crystal; symmetry; system; functional; remark; result; experimental value
SrAl2Si2; P-3m1, #164; at 1 GPa; PW91; -; theoretical band gap 0.00 eV; -
LaScO3; P3m1, #156; at 16 GPa; DFT (r2SCAN); -; theoretical E_g (direct) 4.484 eV; LaScO3 (Pnma) at ambient pressure: band gap 6.0 eV (onset of optical conductivity)
ordered In0.5Sc0.5N; Pna2_1, #33; -1.2% uniaxial strain along [100]; PET-OMAD-S (machine-learned potential); -; atomic volume 14.7 Å3/atom; -
Ge3Si; R3m; -; DFT-PBE; without LO-TO splitting; highest Γ-point phonon frequency 382 cm⁻¹; -
Zn4InScO7; P6_3/mmc, #194; +3% biaxial strain in the (0001) plane, other dimensions held; DFT (r2SCAN); -; effective mass of electrons 0.23 m_e; -
Ge2BiSbSe5; R3m, #160; -; optB88-vdW; -; atomic volume 27.8 Å3/atom; -
ordered In0.25Ga0.75N; Cm, #8; +1% biaxial strain in the (100) plane, other dimensions held; HSE06@PBE; -; theoretical E_g (direct) 1.843 eV; In0.25Ga0.75N (alloy, P63mc): band gap 2.55 eV (film, 105 nm, 295 K, optical transmission)
ordered InSe0.5S0.5; P-3m1, #164; -; PBEsol+D3(BJ); -; atomic volume 26.3 Å3/atom; -
tetragonal CaTiO3 perovskite; -; +2% biaxial strain in the (001) plane; PET-MAD-S 1.6 (machine-learned potential); -; "E_strained − E_unstrained 8.638 meV/atom; mean in-plane stress (negative in compression) 6.033 GPa"; -
LiP2VSe6; C2, #5; -; HSEsol; -; maximum local spin moment 1.896 μ_B; -
GdIr3B4; P6_3/m, #176; -; PBE+U; -; "cell parameter a 7.758 Å; unit-cell parameter c 3.560 Å"; -
ordered In0.5Al1.5O3; R32, #155; +2% biaxial strain in the (0001) plane, other dimensions held; PBE+D3; -; theoretical band gap 3.39 eV; -